{"formula": "VNbCB", "sg": "R3m, no. 160", "case": "on the lattice of VNbCN", "xc": "r2SCAN", "remark": "doubtful: the average over energy may be far from the value at the Fermi level itself, and can even change the other way", "electronic DOS in a window of about ±0.2 eV centered on the Fermi energy [states/eV per atom]": 0.436}
{"formula": "LaAl₃C₃", "sg": "P6₃/mmc, no. 194", "xc": "BLYP", "electronic DOS in a window of about ±0.4 eV centered on the Fermi energy [states/eV per atom]": 0.154}
{"formula": "ordered WSe₀.₅Te₁.₅", "sg": "P3m1, no. 156", "case": "-2.4% biaxial strain in the (0001) plane", "xc": "PBE+D3(BJ)", "remark": "doubtful", "mean clamped-ion dielectric constant": 16.58, "n∞ (orientational average)": 4.072}
{"formula": "Li₂NiTiS₄", "sg": "P2/m, no. 10", "xc": "PET-OMat-S (machine-learned potential)", "arithmetic mean of the Voigt and Reuss shear moduli [GPa]": 31.60, "polycrystalline Young's modulus (Hill) [GPa]": 79.09}
{"formula": "Ge6SSe5", "sg": "P2/m", "xc": "PBE", "density [g/cc]": 5.361, "average nearest-neighbor distance [Å]": 2.796, "unit-cell parameter a [Å]": 6.890, "length of lattice vector b [Å]": 3.980, "unit cell dimension c [Å]": 9.744, "conventional unit cell angle β [degrees]": 90.00}
{"formula": "Rb₂NaMnF₆", "sg": "I4/mmm, no. 139", "xc": "PBE+U", "net magnetization [μB/atom]": 0.40}
{"formula": "ordered W₀.₅Mo₀.₅Se₁.₅Te₀.₅", "sg": "P3m1, no. 156", "case": "+0.8% biaxial strain in the (0001) plane", "xc": "rev-vdW-DF2", "cell volume per atom [Å³/atom]": 21.9}
{"formula": "MoTe₂ (molybdenum(IV) telluride)", "case": "2D sheet", "xc": "HSEsol", "E_vac − E_VBM [eV]": 5.30}
{"formula": "ordered NaCl₀.₅I₀.₅", "sg": "R-3m, no. 166", "case": "on the lattice of Ag2ClI", "xc": "PBEsol", "calculated smallest valence-to-conduction band gap at the same k-point [eV]": 3.261}
{"formula": "AlYO₃", "sg": "P3m1, no. 156", "case": "+1% biaxial strain in the (0001) plane", "xc": "PET-OMat-S (machine-learned potential)", "elastic strain energy [meV per atom]": 2.181, "half-trace of the in-plane stress tensor (compression negative) [GPa]": 2.693}
{"formula": "PbTaTe₃", "sg": "P6₃/mmc, no. 194", "case": "at 3 GPa", "xc": "PBEsol", "unit-cell parameter a [Å]": 7.492, "unit cell dimension c [Å]": 5.646, "density [g/cc]": 9.329, "average nearest-neighbor distance [Å]": 2.900, "minimum distance from Te to its nearest neighbors [Å]": 2.767, "longest Te–neighbour distance in the first coordination sphere [Å]": 2.767}
{"formula": "In₂AlSb₂As", "sg": "P3m1, no. 156", "xc": "PBEsol", "arithmetic mean of the Voigt and Reuss shear moduli [GPa]": 23.93, "polycrystalline Young's modulus (Hill) [GPa]": 61.86, "elastic constant C11 [GPa]": 85.80, "elastic constant C12 [GPa]": 34.61, "elastic constant C13 [GPa]": 28.34, "elastic constant C33 [GPa]": 93.47}
{"formula": "NbWSe4", "case": "sheet", "xc": "PBE", "work function Φ [eV]": 5.32}
{"formula": "MgCd₃Zn₃Se₇", "sg": "R3m, no. 160", "xc": "LAK", "hole effective mass (harmonic mean over directions) [m0]": 0.404}
{"formula": "ScIn₂AlO₆", "sg": "R3, no. 146", "xc": "PBEsol", "lowest zone-centre optic mode frequency (negative when imaginary) [cm^-1]": 156.6}
{"formula": "Fe2Co3Pt", "sg": "Cmmm", "case": "-0.8% biaxial strain in the (100) plane", "xc": "PBEsol", "electronic DOS in a window of about ±0.2 eV centered on the Fermi energy [states/eV per atom]": 0.853, "spin polarization near EF [%]": -61.18, "highest spin moment of any atom [μ_B]": 2.703, "elastic strain energy [meV per atom]": 2.267, "half-trace of the in-plane stress tensor (compression negative) [GPa]": -3.845}
{"formula": "Li₂TiWO₆", "sg": "R3, no. 146", "xc": "PBE", "unit-cell parameter a [Å]": 5.111, "unit cell dimension c [Å]": 13.71, "density [g/cc]": 5.486, "average nearest-neighbor distance [Å]": 1.890, "minimum distance from O to its nearest neighbors [Å]": 1.843, "longest O–neighbour distance in the first coordination sphere [Å]": 2.271}
{"formula": "Pb₂FeNbO₆", "sg": "P4/mmm, no. 123", "case": "+1.6% biaxial strain in the (001) plane, other dimensions held", "experiment": "unstrained PbFe0.5Nb0.5O3 (alloy, rhombohedral perovskite, R3): ordered moment 0.8 μB (polycrystal, for Fe, 77 K, neutron diffraction)", "xc": "r2SCAN", "electronic DOS in a window of about ±0.2 eV centered on the Fermi energy [states/eV per atom]": 0.094, "spin polarization near EF [%]": -59.61, "highest spin moment of any atom [μ_B]": 4.126, "elastic strain energy [meV per atom]": 7.532, "half-trace of the in-plane stress tensor (compression negative) [GPa]": 6.072}
{"formula": "wurtzite aluminium nitride", "case": "+1% uniaxial strain along [1-100]", "experiment": "AlN (F-43m): highest zone-centre phonon 646 cm⁻¹ (film, infrared spectroscopic ellipsometry)", "xc": "PBEsol", "remark": "without LO-TO splitting", "maximum zone-center phonon frequency (no LO-TO splitting) [cm^-1]": 712}
{"formula": "Ga₃P₂Bi", "sg": "I-4m2, no. 119", "xc": "HSE06", "calculated energy band gap [eV]": 0.22}
{"formula": "AgAuF₄ (silver tetrafluoroaurate)", "sg": "I4/mcm, no. 140", "case": "on the lattice of NaAuF4", "xc": "PW91", "calculated energy band gap [eV]": 0.86}
{"formula": "FePtNi", "sg": "P3m1, no. 156", "case": "-1% biaxial strain in the (0001) plane", "xc": "MACE-MPA-0 (machine-learned potential)", "cell volume per atom [Å³/atom]": 13.1}
{"formula": "ordered Ti₀.₅Hf₀.₅S₁.₅Se₀.₅", "sg": "P3m1, no. 156", "xc": "rVV10", "remark": "doubtful", "electronic DOS in a window of about ±0.2 eV centered on the Fermi energy [states/eV per atom]": 0.089}
{"formula": "calcium dicarbide-III", "xc": "r2SCAN", "minimum nearest-neighbour distance for Ca [Å]": 2.569}